Calculations on cubic Ba2 Nb1 O6 Zr1 (Fm-3m) with MACE-MPA-0 (machine-learned potential) yield a bulk modulus K of 150 GPa. Calculations on orthorhombic Co1 Ni1 Pd1 Si6 (Imm2) ([010] axis strained uniaxially by +1.6%) with r2SCAN yield a DOS within ~0.2 eV of E_F of 0.146 states/eV per atom, a strain energy of 1.081 meV per atom and a uniaxial tensile stress (negative in compression) of 1.569 GPa. With PET-OMat-S (machine-learned potential), we obtain for trigonal ordered ZnS0.25Se0.5Te0.25 (P3m1) (remark: without LO-TO splitting) a highest Γ-point phonon frequency of 295 cm-1. With WC, we obtain for L12 TiPd3 a V/N of 14.6 Å³ per atom. When TiPd3 (Pm-3m) is measured, the volume is 13.94 Å³/atom (diffraction). With PBE, we obtain for zinc-blende CdS (remark: without LO-TO splitting) a highest Γ-point phonon frequency of 218 cm-1. Experimentally, CdS (F-43m) has a highest zone-centre phonon of 246 cm⁻¹ (film, 4.1 nm, 100 K, in situ resonant Raman). Calculations on cubic Ga3 Sc1 (Pm-3m) (fixed LuGa3 cell) with PBE yield a DOS within ~0.2 eV of E_F of 0.438 states/eV per atom, an average Fermi velocity of 6.846 10⁵ m/s, an isotropically averaged Drude plasma energy of 6.855 eV and an orientation-averaged ρλ product of 8.950 10⁻¹⁶ Ω m². With LDA, we obtain for trigonal Pt1 S4 Sn1 (P-3m1) a bulk modulus K of 59 GPa. Calculations on cubic perovskite BaMoO3 (Pm-3m) with LDA yield a bulk modulus K of 217 GPa. Calculations on monoclinic As2 Se1 Te2 (C2/m) with r2SCAN+D3(BJ) (remark: doubtful: it includes the strain energy of another functional's geometry) yield an E_f of 0.03 eV atom⁻¹. With PBE+D3(BJ), we obtain for hexagonal Mo1 S2 Se2 Ta1 (P-6m2) an E_f of -0.85 eV atom⁻¹. With PBEsol, we obtain for trigonal C1 Ge1 Pb1 Sn1 (P3m1) (biaxially strained by -1.5% in the (0001) plane) a strain energy of 4.766 meV per atom and a direction-averaged in-plane stress σ_ip (positive for tension) of -2.075 GPa. Calculations on InScO3 (R32) (+1.5% shear strain between [1-100] and [0001]) with PBEsol yield a strain energy of 0.594 meV per atom and a τ of 1.037 GPa. With PBEsol, we obtain for SrTi2SnS6 (P4/mmm) a V/N of 20.7 Å³ per atom. Calculations on tetragonal Al1 O8 Si2 Ta1 (I-4m2) with LDA yield a harmonic average of the effective mass of holes over crystal directions of 1.862 m_e. Calculations on trigonal N2 Pb1 Si1 (P3m1) with PBE+D3(BJ) yield a harmonic average of the effective mass of holes over crystal directions of 0.437 m_e. Calculations on cubic Al1 Mo1 Os2 (Fm-3m) (fixed MoFe2Al cell) with LDA yield an average nearest-neighbor distance of 2.482 angstrom and an Os-site bond length averaged over the 8 nearest neighbours of 2.482 angstrom. With AM05, we obtain for cubic La1 Mn1 Mo1 O6 Tl1 (F-43m) a net spin moment of 0.36 μB/atom. Calculations on rhombohedral Ni1 O6 Ti2 Zn1 (R3) ([1-100] axis strained uniaxially by -3%) with WC yield a maximum atom-resolved spin moment of 1.512 μ_B. Calculations on hexagonal Sc1 Y1 (P-6m2) (biaxially strained by -2.4% in the (0001) plane) with PBEsol (remark: without LO-TO splitting) yield a highest Γ-point phonon frequency of 180 cm-1. With GFN1-xTB (tight binding), we obtain for orthorhombic B1 N1 (Fmm2) a wavenumber of the lowest-lying optical phonon at the Brillouin zone centre (negative if imaginary) of 635.2 cm-1. With PBE, we obtain for W4S7Se (P3m1) (+1.6% biaxial strain in the (0001) plane) a theoretical minimum vertical band gap of 1.133 eV. Calculations on orthorhombic ordered SrCuSi0.5Ge0.5 (Pmm2) (under biaxial strain of +2% in the (001) plane, other dimensions fixed) with PBE yield a DOS within ~0.2 eV of E_F of 0.558 states/eV per atom. With PBE, we obtain for YInN2 (P4/mmm) a V/N of 13.9 Å³ per atom. With LDA, we obtain for orthorhombic Ni1 Sn1 (Pnma) a DOS within ~0.2 eV of E_F of 0.270 states/eV per atom. Calculations on a freestanding sheet of ordered Mo0.5W0.5Te2 with PBEsol yield a conduction band minimum below the vacuum level of 3.67 eV. Calculations on tetragonal C1 N5 Nb3 Ta3 (P4mm) with r2SCAN yield a DOS within ~0.4 eV of E_F of 0.385 states/eV per atom. With PBE, we obtain for Li4PH (I41/a) a V/N of 14.2 Å³ per atom. Calculations on rhombohedral F1 Hg2 P1 (R3m) with PBE yield a theoretical bandgap of 0.00 eV. Calculations on rhombohedral C2 Si1 Ta1 (R3m) ([1-100] axis strained uniaxially by -1.6%) with r2SCAN yield an a of 3.168 angstrom, a c lattice constant of 16.64 angstrom, a mass density of 7.946 g/cm³, an average nearest-neighbor distance of 1.949 angstrom, a distance from tantalum to the closest atom in its first coordination shell of 2.040 angstrom and a maximum distance from Ta to its first-shell neighbors of 2.177 angstrom. With PBE+D3(BJ), we obtain for monoclinic Au1 Cl4 In1 (C2/m) (under an applied pressure of 2 GPa) a theoretical minimum vertical band gap of 1.104 eV. Calculations on Zn2SSe (P-4m2) with Stillinger-Weber (force field) yield a V/N of 21.5 Å³ per atom. With PBEsol, we obtain for tetragonal Fe1 Mn3 Pt12 (P4/mmm) a net spin moment of 1.06 μB/atom.